With HSE, we obtain for wurtsalt ZnZrN2 (P3m1, no. 156) a calculated smallest valence-to-conduction band separation at the same k-point of 3.96 eV and a ρ_calc of 6.26 g cm⁻³.

With r2SCANh, we obtain for Sb3AsTe6 (R3m) a calculated smallest valence-to-conduction band separation at the same k-point of 0.67 eV, a ρ_calc of 6.13 g cm⁻³ and an energy relative to the most stable decomposition products of 20 meV/atom.

Calculations on TlSmW2O8 (C2/m, no. 12) with HSE (remark: 4f levels left out) yield a calculated smallest valence-to-conduction band separation at the same k-point of 3.80 eV.

Calculations on Rb2CO3 (P21/c, no. 14) with HSE yield a calculated smallest valence-to-conduction band separation at the same k-point of 5.61 eV.

With HSE, we obtain for C12N2F10 (C2/c) a calculated smallest valence-to-conduction band separation at the same k-point of 2.91 eV.

Calculations on Ag2CdSiTe2Se2 (C2) with HSE06+D3 yield a calculated smallest valence-to-conduction band separation at the same k-point of 1.44 eV, a calculated Eg (with SOC) of 1.28 eV, a ρ_calc of 5.90 g cm⁻³ and an energy relative to the most stable decomposition products of 65 meV/atom.

With HSE, we obtain for Cu2TcI6 (R-3, no. 148) a calculated smallest valence-to-conduction band separation at the same k-point of 1.22 eV.

With r²SCAN, we obtain for K3GaO3 (C2/m, no. 12) a calculated smallest valence-to-conduction band separation at the same k-point of 3.33 eV.

Calculations on NaTaO3 (R3c, no. 161) with HSE yield a calculated smallest valence-to-conduction band separation at the same k-point of 4.42 eV. As measured, NaTaO3 (orthorhombic, Pnma) has a band gap of 4.1 eV (direct).

With r2SCAN+U, we obtain for Li2Ni3SnO8 (C2/m, no. 12) a calculated smallest valence-to-conduction band separation at the same k-point of 0.76 eV and a calculated Eg (with SOC) of 0.42 eV.

With r2SCAN+rVV10, we obtain for NaUCl6 (C2/m, no. 12) a calculated smallest valence-to-conduction band separation at the same k-point of 1.63 eV.

With HSE, we obtain for Ca2Ga2GeO7 (P21, no. 4) a calculated smallest valence-to-conduction band separation at the same k-point of 5.09 eV.

With HSE, we obtain for Na4WO5 (P-1, no. 2) a calculated smallest valence-to-conduction band separation at the same k-point of 5.06 eV.

Calculations on La4Ti3O12 (R-3, no. 148) with HSEsol yield a calculated smallest valence-to-conduction band separation at the same k-point of 4.60 eV, a ρ_calc of 6.54 g cm⁻³ and an energy relative to the most stable decomposition products of 8 meV/atom. When it is measured, the band gap is 3.95 eV (powder, diffuse reflectance onset).

Calculations on Mg2GeSiN4 (Pmn21) with HSE yield a calculated smallest valence-to-conduction band separation at the same k-point of 3.96 eV and a calculated Eg (with SOC) of 3.96 eV.

With r2SCAN+rVV10, we obtain for CuMgInTe3 (Cm, no. 8) a calculated smallest valence-to-conduction band separation at the same k-point of 0.84 eV.

With HSE, we obtain for ordered InSb0.5P0.5 (I-42d, no. 122) a calculated smallest valence-to-conduction band separation at the same k-point of 0.68 eV and a calculated Eg (with SOC) of 0.55 eV.

Calculations on Ag(AsF6)F (Pnma, no. 62) with HSE yield a calculated smallest valence-to-conduction band separation at the same k-point of 3.03 eV and a calculated Eg (with SOC) of 2.87 eV.

Calculations on NaLiO (P4/nmm, no. 129) with HSE yield a calculated smallest valence-to-conduction band separation at the same k-point of 5.10 eV.

Calculations on ordered Ga0.25Al0.75N (Pm, no. 6) with r2SCANh yield a calculated smallest valence-to-conduction band separation at the same k-point of 4.95 eV, a calculated Eg (with SOC) of 4.94 eV, a ρ_calc of 4.05 g cm⁻³ and an energy relative to the most stable decomposition products of 5 meV/atom. As measured, Ga0.25Al0.75N (alloy, wurtzite, P63mc) has a band gap of 5.25 eV (film, 300 K, deep-UV photoluminescence).

Calculations on Ca2ZrSi4O12 (P21/m) with HSE yield a calculated smallest valence-to-conduction band separation at the same k-point of 6.95 eV and a calculated Eg (with SOC) of 6.74 eV.

With HSE, we obtain for kesterite Ag2ZnSiS4 a calculated smallest valence-to-conduction band separation at the same k-point of 2.98 eV. As measured, Ag2ZnSiS4 (Pc) has an optical gap of 3.28 eV (at an unstated temperature, by diffuse reflectance spectroscopy).

Calculations on wurtzite MgTe with HSE yield a calculated smallest valence-to-conduction band separation at the same k-point of 3.38 eV. In the lab, MgTe (P63mc) shows a band gap of 3.49 eV (β, wurtzite, direct).

With r2SCAN+rVV10, we obtain for AgMg2AlSe4 (I-42m, no. 121) a calculated smallest valence-to-conduction band separation at the same k-point of 2.45 eV.

Calculations on Zn2Ge3O8 (P4332, no. 212) with HSE yield a calculated smallest valence-to-conduction band separation at the same k-point of 4.64 eV, a ρ_calc of 5.68 g cm⁻³ and an energy relative to the most stable decomposition products of 7 meV/atom. Measurements on it find a density of 5.72 g/cm³ (ordered spinel, X-ray density).

Calculations on LiGeTaO5 (C2/c, no. 15) with HSE yield a calculated smallest valence-to-conduction band separation at the same k-point of 5.49 eV and a calculated Eg (with SOC) of 5.44 eV.

Calculations on Ca5V3O12 (Pnma, no. 62) with HSE yield a calculated smallest valence-to-conduction band separation at the same k-point of 0.64 eV.

With HSE, we obtain for Sr3Ga3N5 (P-1) a calculated smallest valence-to-conduction band separation at the same k-point of 2.56 eV and a calculated Eg (with SOC) of 2.56 eV.

With HSE, we obtain for MgGa2SnN4 (I-42m) a calculated smallest valence-to-conduction band separation at the same k-point of 2.43 eV and a calculated Eg (with SOC) of 2.43 eV.

With r²SCAN, we obtain for BaNpO3 (Pm-3m) a calculated smallest valence-to-conduction band separation at the same k-point of 1.33 eV.

With HSE, we obtain for ordered Mg0.5Cd0.5Po (R3m, no. 160) a calculated smallest valence-to-conduction band separation at the same k-point of 0.88 eV.

With HSE, we obtain for larnite (Ca2SiO4) a calculated smallest valence-to-conduction band separation at the same k-point of 6.65 eV.